Simulation summary

DFT-PBEsol run on AgCuO2 (space group P21/c) finished: mean atomic volume = 11.4 Å³ per atom [lab value: volume = 11.88 Å³/atom (diffraction)]
PBEsol+DMFT run on YNi2P2 (space group Fddd) finished: max. long-lived d moment (PM state) = 0.032 Bohr magnetons, largest instantaneous d-shell moment m_inst = 0.978 Bohr magnetons, m*/m_band = 1.119
DFT-HSE06 run on Ga2Al2BP5 (space group R3m), on the lattice of Ga2Al2BAs5 finished: computed smallest direct gap = 1.423 eV
BEEF-vdW run on Pt5Al (space group P4/mmm) finished: electronic DOS in a window of about ±0.2 eV centered on the Fermi energy = 1.110 states/eV per atom
DFT-r2SCAN run on Pt3ZrO (space group Pm-3m, cubic) finished: mean atomic volume = 15.8 Å³ per atom
DFT-PBEsol run on Fe2Mn (space group Cmcm, orthorhombic) finished: minimum optical phonon frequency ω_min at the Γ point (imaginary modes negative) = 141.9 1/cm
DFT-HSE06 run on ScPtCo2 (space group P4/mmm, tetragonal), spins parallel finished: computed energy gap = 0.00 eV
DFT (LDA) run on MnFe2Pt2Pd5 (space group P4mm, tetragonal), -2.4% biaxial strain in the (001) plane finished: electronic DOS in a window of about ±0.2 eV centered on the Fermi energy = 1.068 states/eV per atom, spin polarization near the Fermi level = -21.01 %, largest local spin magnetic moment μ_spin = 3.677 Bohr magnetons
DFT-HSE06 run on AgBiSb2Te4 (space group Fmmm, orthorhombic) finished: electronic DOS in a window of about ±0.4 eV centered on the Fermi energy = 0.405 states/eV per atom
DFT-r2SCAN run on Ba2Hf2ZrO8 (space group C2/m) finished: effective mass of electrons = 1.39 m₀
DFT-PBEsol run on Cr5Se4 (space group I4/m, tetragonal) finished: formation energy = -0.26 eV/atom
DFT-PBEsol run on K2AuCuSe2 (space group C2/m) finished: B0 = 18 GPa
evGW0@r2SCAN run on Mg2CdZnTe4 (space group Cm), -1.5% uniaxial strain along [001] finished: computed smallest direct gap = 2.749 eV
rev-vdW-DF2 run on As2SSe2 (space group C2/m), at 2 GPa finished: 50th-percentile optical transition energy = 2.269 eV
r2SCAN+D3(BJ) run on C6H5BrN2 (space group P-1, triclinic), at 4 GPa (remark: doubtful: the cell isn't fully relaxed) finished: mean atomic volume = 9.7 Å³ per atom
DFT-HSE06 run on YZnSn (space group P63/mmc, hexagonal) (remark: doubtful: it includes the strain energy of another functional's geometry) finished: formation energy = -0.61 eV/atom